Simulation summary

| Crystal | Symmetry | Case | Theory | Computed direct band gap [eV] | measured |
|---|---|---|---|---|---|
| ordered Cd0.5Zn0.5S | Pmn21 | on the lattice of CdZnSe2 | SCAN+rVV10 | 1.438 | - |
| RaBaSe2 | R-3m | - | AK13 | 4.027 | - |
| ordered Ga0.75Al0.25N | P3m1 | -2.4% biaxial strain in the (0001) plane | DD-r2SCANH | 4.256 | Ga0.75Al0.25N (alloy, P63mc): band gap 3.95 eV (film, 106 nm, 300 K, spectroscopic ellipsometry) |
| TlNaCu2Se2 | P-3m1 | - | TASK | 1.012 | - |
| Ba2SrS3 | P-3m1 | - | TASK | 3.926 | - |
| Cu2Ga2GeO6 | C2/m | at 9 GPa | optPBE-vdW | 0.999 | - |
| ScPOTeSe2 | P1 | on the lattice of AlPOTeSe2 | DD-RSH-CAM | 2.187 | - |
| Ag2GeO3 | Cc | - | PBE0 | 2.714 | - |